- Th3TlN in Pm-3m, #221: r2SCAN meta-GGA net magnetic moment 0.00 μB/atom
- CsLuZnTe3 in Cmcm, #63: r2SCAN+rVV10 volume 34.7 Å³/atom
- SrAlSiN3 in Cc, #9: DD-r2SCANH with spin-orbit coupling calculated band gap 5.43 eV
- In2(BF4)F in Pnnm, #58: r2SCAN with independent particles and HSE06's gap, at 589 nm birefringence at 589 nm, if that lies below the direct gap 0.131, refractive index at 589 nm, if that lies below the direct gap 1.90
- ReAlSi in P4/mmm: DFT (PBE) net magnetic moment 0.00 μB/atom
- rhombohedral barium bismuthate: r2SCAN meta-GGA formation energy -1.99 eV/atom
- Na2SrSnS4 in Fmm2: r2SCAN meta-GGA electronic permittivity by r2SCAN 4.66
- thallium bismuth telluride in R-3m, #166: r2SCAN+rVV10 density 8.00 g/cm³, energy above competing phases -36 meV/atom, cohesive energy 2.82 eV/atom; vs measured: density = 8.15 g/cm³ (X-ray density)
- beta-lithium aluminium hydride, compare: structure: DFT (PBE) volume in PBE 8.94 Å³ per atom, formation energy in PBE -0.137 eV per atom; vs measured: LiAlH4 (P21/c): volume = 11.47 Å³/atom (diffraction), formation enthalpy = -116.3 kJ/mol (298.15 K)
- Cs4BeP2 in R-3m: r2SCAN+rVV10, quasi-harmonic to first order mean linear thermal expansion at 300 K by r2SCAN 26.1 10⁻⁶/K, mean Grüneisen parameter at 300 K by r2SCAN 1.32
- ordered Cd0.5Zn0.5GeO3 in R3, #146, temperature: 300, carriers: electrons, doping: 19: r2SCAN meta-GGA mobility of electrons at 300 K by AMSET along the second-best axis 166 cm²/(V s), share of polar phonons in the pure crystal's scattering of electrons at 300 K 82 %, mobility with 10¹⁹ electrons per cm³ at 300 K by AMSET 160 cm²/(V s), conductivity with 10¹⁹ electrons per cm³ at 300 K by AMSET 257 S/cm, peak figure of merit with electrons at 300 K for an assumed lattice 0.08, electrons' deformation potential 8.1 eV
- Ni3AgN in Pm-3m, #221: r2SCAN meta-GGA root-mean-square Fermi velocity 2.94 10⁵ m/s, excess of the majority spin's squared plasma frequency over the minority's 0.3 eV²
- CdInSbTe in R3m, #160: r2SCAN+rVV10 density 5.70 g/cm³, energy above competing phases 18 meV/atom, cohesive energy 2.64 eV/atom
- Ca2AsBr in R-3m, #166: HSE06+D3 calculated least direct gap 2.33 eV, density 3.64 g/cm³, energy above competing phases 15 meV/atom
- Cs2P2S6 in Immm, #71: r2SCAN+rVV10 density 2.94 g/cm³, cohesive energy 3.56 eV/atom
- Pd3GaAl5 in P3m1, #156: r2SCAN meta-GGA share of sunlight that a flat surface absorbs 18 %, plasmonic quality −ε1/ε2 at 633 nm 4.92, reflectance at 633 nm 91 %, transmittance of daylight through a film 10 nm thick 60 %, contrast of the reflectance between polarisations at 633 nm 0 points, ratio of the second-greatest to the greatest of the three principal plasma energies 1
- Zn7Al in R-3m, #166: r2SCAN meta-GGA net magnetic moment 0.00 μB/atom
- ordered LaI0.5Cl0.5O3 in P2_12_12, #18, element: I: a learned potential, harmonic, on a structure that the potential relaxed and DFT didn't lowest optical phonon at Γ (negative if imaginary) by a learned potential 29 cm⁻¹, highest phonon at Γ without the LO shift by a learned potential 768 cm⁻¹, lowest phonon among the waves that double the cell (negative if imaginary) by a learned potential 20 cm⁻¹, most imaginary phonon (negative, or 0 if there is none) by a learned potential 0 cm⁻¹, top of the phonon spectrum by a learned potential 788 cm⁻¹, mean phonon frequency by a learned potential 340 cm⁻¹
- CaMgCd4Sb4 in P-3m1, #164: HSE06 hybrid DFT calculated band gap 0.00 eV
- B2 PdBe: DFT (PBEsol) logarithmic mean energy of the phonons that couple 15.6 meV, London penetration depth without defects 34 nm, coherence length without defects 855 nm, product of λ and the phonons' mean square energy 383 meV²
- Y3Pb2Ge3 in Cmcm, #63: r2SCAN+rVV10 formation energy -0.70 eV/atom
- cesium dibromoiodide in R-3m, #166: HSE06 hybrid DFT calculated least direct gap 3.12 eV
- Li4SrSb2 in R-3m, temperature: 600, bands: hse06, doping: 20: Boltzmann transport at a constant relaxation time (r2SCAN's bands fitted to HSE06's, with spin-orbit coupling) Seebeck coefficient with 10²⁰ electrons per cm³ at 600 K from the bands alone -219 μV/K, conductivity mass with 10²⁰ electrons per cm³ at 600 K 0.41 mₑ, complexity factor with 10²⁰ electrons per cm³ at 600 K 5.1, peak power factor with electrons at 600 K for 10 fs 38.4 μW/(cm K²), peak power factor with electrons at 600 K for 10 fs along the best axis 55.1 μW/(cm K²), ratio of the best axis's peak power factor with electrons at 600 K to the worst axis's at that doping 1.8
- BaPt2Sb2 in C2/m, #12: r2SCAN, from the optical spectrum plasma energy of the free electrons 4.08 eV